r2SCAN gives tetragonal ZnCrSi4O10 (P4/ncc, #130) a highest spin moment of any atom of 3.269 μB.
Experiment gives NiWO4 (P2/c) an ordered moment of 2.25 μB (for Ni, by neutron diffraction, on a single crystal). WC predicts that NiWO4 (P2/c) (+4.5% uniaxial strain along [010], other dimensions held) has a highest spin moment of any atom of 1.581 μB.
In experiments on LaFeO3 (orthorhombic perovskite, Pnma), the ordered moment is 4.6 μB (for Fe). HSE06 gives LaFeO3 (R-3c) (spins up-down-up-down) a highest spin moment of any atom of 3.877 μB.
PBEsol predicts that MnHg3Se4 (P-43m) (spins alternating (001) planes) has a highest spin moment of any atom of 4.066 μB and a ΔE vs. FM start of -49.32 meV per Mn atom.
r2SCAN predicts that trigonal MnRh3Ga2 (P-3m1, #164) (↑↓↑↓ spin order) has a highest spin moment of any atom of 3.964 μB.
WC predicts that cubic KNaMnH6 (F-43m, #216) has a highest spin moment of any atom of 2.962 μB, a magnetocrystalline anisotropy energy (positive for an easy axis) of 0.000 meV per atom, a MAE per unit volume (positive for easy-axis anisotropy) of 0.000 MJ/m³ and an atomic orbital magnetic moment (most magnetic element) of 0.008 μB.
Experimentally, CoBiO3 (tetragonal, P4mm) has an ordered moment of 3.24 μB (for Co). SCAN predicts that cubic CoBiO3 (Pm-3m, #221) has a highest spin moment of any atom of 0.000 μB.
mTASK gives trigonal MgCo2F6 (P-31m, #162) a highest spin moment of any atom of 2.833 μB.
LDA predicts that tetragonal Mn2GeSe4 (I-42m, #121) (uniaxially strained by -1.6% along [001]) has a highest spin moment of any atom of 3.698 μB, a magnetocrystalline anisotropy energy (positive for an easy axis) of -0.124 meV per atom, a MAE per unit volume (positive for easy-axis anisotropy) of -0.827 MJ/m³ and an atomic orbital magnetic moment (most magnetic element) of 0.023 μB.
rVV10 gives monoclinic CuSnO2 (C2/m, #12) (-4.5% (010) biaxial strain, out-of-plane dimension fixed) a highest spin moment of any atom of 0.510 μB, a ΔE vs. the undeformed cell of 24.13 meV per atom and a mean in-plane normal stress in the tension-positive convention of -5.353 GPa.
PBEsol predicts that tetragonal copper niobate (P4_2/mnm, #136) has a highest spin moment of any atom of 0.613 μB.
HISS predicts that tetragonal Sm2CrMoO8 (I-4m2, #119) (uniaxial strain ∥ [001]: +4.5%, transverse dimensions constant) has a highest spin moment of any atom of 4.929 μB.
LDA+SOC predicts that hexagonal Zr2FeIn3 (P6_3/mmc, #194) (remark: not the ground state; doubtful) has a highest spin moment of any atom of 1.363 μB.
B3PW91 gives trigonal BaMn2F6 (P-31m, #162) (magnetic ordering: UUD) a highest spin moment of any atom of 4.630 μB and an energy relative to the ferromagnetically initialized state of -0.071 meV per Mn atom.
HSE06 predicts that rhombohedral KUF6 (R-3, #148) has a highest spin moment of any atom of 0.855 μB.
r2SCAN predicts that orthorhombic MnNF (Pmn2_1, #31) has a highest spin moment of any atom of 2.538 μB.
In experiments on Sr2La2NiW2O12 (R-3) at ambient pressure, the ordered moment is 1.84 μB (for Ni, 1.7 K, neutron powder diffraction). r2SCAN gives rhombohedral Sr2La2NiW2O12 (R-3m, #166) (pressurized to 20 GPa) a highest spin moment of any atom of 1.607 μB.
PBEsol+SOC gives tetragonal MgMnSe2 (P-4m2, #115) (pressurized to 6 GPa) a highest spin moment of any atom of 4.209 μB and a largest magnitude of the atomic orbital moment μ_L of 0.013 μB.
PBEsol+SOC gives orthorhombic KNp2Te6 (Immm, #71) a highest spin moment of any atom of 3.078 μB and a largest magnitude of the atomic orbital moment μ_L of 3.297 μB.
DD-PBE0 gives RbCrSe2 (R-3m) a highest spin moment of any atom of 3.082 μB.
HSE06 predicts that monoclinic Mg2ScMoO6 (C2/m, #12) (remark: doubtful) has a highest spin moment of any atom of 0.846 μB.
HSE06 predicts that tetragonal RbCuCoTe2 (I-4m2, #119) has a highest spin moment of any atom of 2.511 μB.
r2SCAN predicts that BaRhBiO6 (P-31c) has a highest spin moment of any atom of 1.070 μB and an energy relative to the P312 ordering of -2.059 meV per atom.
HSE06 gives monoclinic FeV2TeO5 (Cm, #8) a highest spin moment of any atom of 2.401 μB.